Computed values

NaTi2VO6 (C2/m) by r2SCAN+U => calculated least direct gap 1.36 eV
ZrCl3 (zirconium trichloride) (P6_322) by r2SCAN+rVV10 => magnetic moment 0.25 μB/atom
Ca5Ti3F16 (F222) by DFT-r2SCAN => formation energy -3.85 eV/atom
BaPdAl2Sn (P4/nmm) by r2SCAN+rVV10 => magnetic moment 0.00 μB/atom
NaSb4F13 (P1), gap: HSE06, wavelength: 589, thickness: 500 by an independent-particle absorption spectrum (r2SCAN+D3, shifted to HSE06's gap) => Abbe number 35.6
PdSe2I (Pmma) by DFT-r2SCAN => magnetic moment 0.00 μB/atom
TiSCl (P1) by r2SCAN+U+rVV10 => density 2.96 g/cm³
TiSnO3 (C2/m) by DFT-PBE => formation energy -2.34 eV/atom
Cs4I3Cl (P4/mmm) by DFT-r2SCAN => density 4.32 g/cm³, energy above competing phases 17 meV/atom, cohesive energy 2.85 eV/atom
CaTi2O4 (I4_122) by DFT-r2SCAN => volume 11.7 Å³/atom [measured: CaTi2O4 (Cmcm): volume = 10.87 Å³/atom (diffraction)]
COS (carbonyl sulfide) (R3m) by r2SCAN+D4 => calculated band gap 5.12 eV
KCoO2 (P3_121) by r2SCAN+U => volume 15.5 Å³/atom [measured: KCoO2 (P4/nmm): volume = 14.36 Å³/atom (diffraction)]
NbRuAs (Pnma), no spin by DFT-r2SCAN => volume 15.3 Å³/atom
MnNbAsO2 (Ama2) by DFT-r2SCAN => formation energy -1.72 eV/atom
TlPH2 (Cmcm), no spin by DFT-r2SCAN => calculated least direct gap 0.68 eV
K4ZrO4 (P-43m) by DFT-HSE06 => formation energy -1.78 eV/atom
LiBeN (P6_3/mmc) by DFT-PBE => bulk modulus 113 GPa
PdF2 (palladium(II) fluoride) (I4_1/amd) by DFT-r2SCAN => density 5.34 g/cm³, energy above competing phases 70 meV/atom, cohesive energy 3.30 eV/atom [measured: PdF2 (phase not stated): cohesive energy = 3.46 eV per atom (heats of formation); PdF2 (tetragonal, P42/mnm): density = 5.8 g/cm³]
tetragonal BaTiO3 (P4mm) by DFT-PBE => formation energy -3.10 eV/atom [measured: formation enthalpy = -397.6 kcal/mol (298 K)]
(10-11)-oriented LuAgSn surface (P6_3mc) by DFT-r2SCAN => surface energy 1.33 J/m2
PdCrF6 (I4/m) by r2SCAN+U => volume 14.0 Å³/atom
CrV2Se3 (P63/mcm) by DFT-r2SCAN => magnetic moment 0.67 μB/atom
TaI4Br (C2/c) by r2SCAN+D4 => formation energy -0.61 eV/atom
Nb6Ni7 mu phase by DFT-PBE => density 8.86 g/cm³, energy above competing phases 20 meV/atom, cohesive energy 6.02 eV/atom, states at Fermi level 1.13 per eV per atom
AcFe2Si2 (I4/mmm) by DFT-r2SCAN => volume 18.4 Å³/atom
CsTl4F5 (I4/mmm) by DFT-r2SCAN => volume 23.3 Å³/atom
chromium aluminum carbide MAX phase by DFT-PBE => volume 11.2 Å³/atom
TlHg2AsBr2 (I-42d) by r2SCAN+rVV10 => formation energy -0.41 eV/atom
Ni6Fe3Si3O16 (C2) by DFT-HSE06 => largest atomic moment 3.76 μB, magnetisation 0.69 T, lead of parallel spins over the best other order -57 meV per magnetic atom
Ti2NiP2 (Pnma) by DFT-r2SCAN => magnetic moment 0.00 μB/atom
CePd2Al3 (P6/mmm) by DFT-r2SCAN => volume 18.1 Å³/atom [measured: volume = 18.08 Å³/atom (diffraction)]
PdO (palladium oxide) (P4_2/m) by DFT-PBE => bulk modulus 169 GPa